Task: estimate the PBEsol result for InSe<sub>4</sub>V in P2<sub>1</sub>/c, #14 (-0.5% [010] uniaxial strain).
Answer: total magnetic moment per atom 0.24 μ_B/atom

Q: What does PBEsol give for Cu<sub>2</sub>LaSb<sub>4</sub>Y in P4mm, #99?
A: The mean atomic volume is 23.0 Å^3/atom.

Q: What does MACE-MPA-0 (machine-learned potential) give for AgNdO<sub>2</sub> in I4<sub>1</sub>/amd, #141?
A: The minimum optical phonon frequency ω<sub>min</sub> at the Γ point (imaginary modes negative) is -33.66 cm^-1.

Q: What does PBE give for Al<sub>4</sub>Co<sub>3</sub> in C2/m, #12?
A: The density of states within about 0.2 eV of the Fermi energy is 0.893 states/eV per atom.

Task: estimate the PBE result for CdMgO<sub>6</sub>Sn<sub>2</sub> in R3, #146 (under +3.6% shear between [11-20] and [0001]).
Answer: energy difference ΔE with respect to the unstrained lattice 2.205 meV per atom and shear stress 1.534 GPa

Q: What does PBE give for Pt<sub>3</sub>W in I4/mmm, #139 ((001) plane strained biaxially by -2.25%)?
A: The density of states within about 0.2 eV of the Fermi energy is 0.605 states/eV per atom, the average v<sub>F</sub> is 4.992 10⁵ m/s, the energy difference ΔE with respect to the unstrained lattice is 18.85 meV per atom and the average in-plane stress (tensile positive) is -9.384 GPa.

Q: What does PBE give for Mn<sub>3</sub>P<sub>2</sub>Pt<sub>3</sub>Sb in P-6, #174 (at the lattice parameters of Mn<sub>3</sub>Ni<sub>3</sub>SbP<sub>2</sub>)?
A: The density of states within about 0.2 eV of the Fermi energy is 0.570 states/eV per atom, the near-E<sub>F</sub> spin polarization is -60.89 % and the max. atomic spin moment m<sub>s</sub> is 2.317 μB.

Q: What does PET-MAD-S 1.6 (machine-learned potential) give for BaO<sub>6</sub>PbZr<sub>2</sub> in P4/mmm, #123 (-1% [100] uniaxial strain)?
A: The energy difference ΔE with respect to the unstrained lattice is 1.344 meV per atom and the uniaxial stress σ (positive in tension) is -2.972 GPa.

Task: estimate the PBE result for La2NiSnO6 in P21/c (+0.5% biaxial strain in the (001) plane).
Answer: mean atomic volume 13.3 Å^3/atom

Task: estimate the MACE-MPA-0 (machine-learned potential) result for LuBiAl2O6 in P4/mmm (remark: without LO-TO splitting).
Answer: highest-frequency Γ mode without LO–TO splitting 762 cm^-1

Q: What does r2SCAN give for B1 indium mononitride?
A: The calculated minimum vertical band gap is 0.972 eV.
Experimentally, InN (P63mc) has a band gap of 0.69 eV.

Task: estimate the MACE-MPA-0 (machine-learned potential) result for Ge<sub>6</sub>N<sub>8</sub>Sr in Imm2, #44.
Answer: mean atomic volume 14.1 Å^3/atom

Task: estimate the PBEsol result for CNTi<sub>2</sub> in C2/m, #12 (ordered, space group R-3m).
Answer: lattice parameter along the a axis 15.60 angstrom, lattice parameter b 3.002 angstrom, lattice constant c 5.211 angstrom, mass per unit volume 5.273 g/cm³ and mean nearest-neighbour (NN) spacing 2.122 angstrom

Q: What does optB88-vdW give for Os<sub>2</sub>Si<sub>2</sub>Th in I4/mmm, #139 (+3% strain along the [001] axis, no transverse cell relaxation)?
A: The calculated VBM–CBM gap is 0.00 eV.

Task: estimate the PBEsol result for GeIr<sub>8</sub>Si<sub>7</sub> in Cm, #8 (at the lattice parameters of Ni<sub>8</sub>GeSi<sub>7</sub>).
Answer: mean nearest-neighbour (NN) spacing 2.285 angstrom and average distance from the Ir site to its 10 nearest neighbors 2.492 angstrom

Task: estimate the GFN1-xTB (tight binding) result for Al<sub>5</sub>GaP<sub>6</sub> in P31m, #157 ((0001) plane strained biaxially by +0.8%) (remark: without LO-TO splitting).
Answer: highest-frequency Γ mode without LO–TO splitting 370 cm^-1

Q: What does LDA give for GaLuO<sub>3</sub> in P6<sub>3</sub>/mmc, #194 (-3.6% [1-100] uniaxial strain)?
A: The calculated minimum vertical band gap is 2.597 eV.

Task: estimate the PBEsol result for ZrVN2 in P4/mmm.
Answer: mean atomic volume 10.4 Å^3/atom

Task: estimate the PBE result for CsLuO<sub>8</sub>S<sub>2</sub> in C2/m, #12 ((100) plane strained biaxially by +0.5%) (remark: doubtful).
Answer: harmonic average of the effective mass of holes over crystal directions 3.572 m_0

Q: What does EAM (force field) give for hcp platinum (+4.5% biaxial strain parallel to (0001), zero out-of-plane strain)?
A: The energy difference ΔE with respect to the unstrained lattice is 99.42 meV per atom and the average in-plane stress (tensile positive) is 20.72 GPa.

Q: What does PBEsol give for K<sub>2</sub>Li<sub>8</sub>NbO<sub>10</sub>Ta in P1, #1?
A: The formation enthalpy is -2.33 eV atom⁻¹.

Q: What does PBE give for Ba2CdB6O12 in R-3?
A: The mean atomic volume is 12.8 Å^3/atom.

Q: What does r²SCAN+rVV10 give for S<sub>7</sub>TaTeW<sub>3</sub> in Cm, #8 (remark: doubtful: it includes the strain energy of another functional's geometry)?
A: The formation enthalpy is -0.92 eV atom⁻¹.

Task: estimate the MACE-MPA-0 (machine-learned potential) result for GaInO3 in R3c.
Answer: mean atomic volume 11.4 Å^3/atom
As measured, GaInO3 (P63/mmc) has a volume of 11.42 Å³/atom (diffraction).